First-principles data

## LaScNi2Sn2 (space group P-3m1), (10-10) surface, 3.8 Å film
HSE03 results
density of states within about 0.2 eV of the Fermi level: 1.229 states/eV per atom

## MgRh3In2 (space group P4/mmm), (110) surface, 4.5 Å film
DFT-PBEsol results
work function: 4.38 eV

## Pd3Ti (space group I4/mmm)
r2SCAN+rVV10 results
volume: 14.7 Å³ per atom
experiment: Pd3Ti (Pm-3m): volume = 13.94 Å³/atom (diffraction)

## MgZnCd3STe4 (space group Cc)
LC-ωPBE results
calculated band gap: 6.24 eV

## Rh2Zn4GeSi (space group P-6m2), (11-20) surface, 4.1 Å film
optB88-vdW results
remark: doubtful: it includes the strain energy of another functional's geometry
surface energy: 1.24 J/m²

## germanium(IV) selenide (space group I-42d), In(Ge) defect, substituted fraction x = 1/16
DFT (LDA) results
remark: doubtful: it includes the strain energy of another functional's geometry
substitution energy: 0.24 eV

## Sr2AuZn5 (space group P21/m), Li substituting for Au, 1 in 4
DFT-r2SCAN results
substitution energy: 1.57 eV

## InAuNiRh (space group F-43m), V(Au)^{0} defect, 32-atom simulation cell, with respect to the elemental phases
DFT-HSE06 results
remark: doubtful: it includes the strain energy of another functional's geometry
formation energy: 1.58 eV

## Zr2Ge, (101)-oriented film, slab thickness of about 10 Å
DFT-HSE06 results
remark: doubtful: this k-mesh is coarse for a metal
work function: 3.37 eV

## SrAuP (space group P213), Y substituting for Sr, 1 in 8
PET-OMat-S+D3(BJ) (machine-learned potential) results
substitution energy: -0.04 eV

## ordered Cd0.8Zn0.2S0.8Se0.2 (space group Imm2)
PET-OMat-S (machine-learned potential) results
volume: 25.6 Å³ per atom

## TaNb2C2 (space group R-3m)
DFT-r2SCAN results
density of states within about 0.4 eV of the Fermi level: 0.376 states/eV per atom

## NiMn3(10-10) slab (space group P63/mmc), 12.8 Å thick film
vdW-DF2 results
density of states within about 0.2 eV of the Fermi level: 0.869 states/eV per atom

## SnBa5S6(010) slab (space group C2/m), 19.9 Å thick film
PET-OMat-S (machine-learned potential) results
surface energy: 0.51 J/m²

## TiZrThO6(010) slab (space group Cm), 5.8 Å thick film
r2SCAN+rVV10 results
ionization energy: 6.32 eV

## SrSbO2Cl (space group P21/m), (110) surface, 10.5 Å film
DFT-HSE06 results
surface energy: 0.33 J/m²

## Zn4CuMg5 (space group P4/mmm), V(Zn)^{0} defect (8-fold site), cell size N_atoms = 40
rev-vdW-DF2 results
density of states within about 0.4 eV of the Fermi level: 0.294 states/eV per atom

## Al2In4NP5 (space group Pm), Al(P)^{0} defect (site 1 of 5), 24-atom simulation cell, with respect to the elemental phases
r2SCAN+D3(BJ) results
remark: doubtful
formation energy: 3.82 eV

## chalcopyrite silver aluminum disulfide (space group I-42d), Hf(Ag) defect, substituted fraction x = 1/8
DFT-r2SCAN results
substitution energy: 2.22 eV

## AlCr (space group P4/nmm)
HSEsol results
density of states within about 0.2 eV of the Fermi level: 0.289 states/eV per atom
mean Fermi velocity: 5.065 10⁵ m/s

## Sc2SnO2 (space group I4/mmm), (100) surface, 7.1 Å film
DFT (LDA) results
surface energy: 0.98 J/m²

## PdPtSi (space group Pm), Ga(Pt) defect (site 1 of 3), substituted fraction x = 1/12
DFT-r2SCAN results
density of states within about 0.4 eV of the Fermi level: 0.163 states/eV per atom

## SrLaIr2Ga2 (space group P-3m1), (11-20) surface, 4.3 Å film
r2SCAN+rVV10+SOC results
remark: doubtful
density of states within about 0.2 eV of the Fermi level: 0.553 states/eV per atom

## NbTiS4 (space group P2/m)
PBEsol+DMFT results
largest lasting moment of a d shell in the paramagnet: 0.138 μB
largest instantaneous moment of a d shell: 1.666 μB
mass enhancement of the quasiparticles: 1.107

## CaPb4S5 (space group I4/m), neutral H interstitial, 40-atom cell
DFT (LDA) results
calculated widest gap near the Fermi level: 0.995 eV
calculated gap between filled and empty levels: 0.000 eV

## Al2Au2MgBa (space group P-3m1)
PET-MAD-S 1.6 (machine-learned potential) results
remark: without LO-TO splitting
highest zone-center phonon: 302 cm⁻¹

## AuFr4Br3 (space group Cmmm), V(Au)^{0} defect, cell size N_atoms = 32
SCAN+rVV10 results
net spin moment of the cell: 1.001 μB
largest spin moment on one atom: 0.013 μB

## Cu2Rh(0001) slab (space group P-3m1), 18.8 Å thick film
HSE12s results
calculated band gap: 0.00 eV

## AlV3 (space group Cmmm)
PET-MAD-S 1.6 (machine-learned potential) results
formation energy: -0.12 eV per atom

## Cu2Co2YMg (space group Imm2)
DFT-r2SCAN results
formation energy: -0.12 eV per atom

## RhSrAs (space group P213)
r2SCAN+SOC results
formation energy: -1.00 eV per atom

## ZnRh3Cr2 (space group P4/mmm)
DFT-HSE06 results
remark: doubtful: it includes the strain energy of another functional's geometry
formation energy: -0.24 eV per atom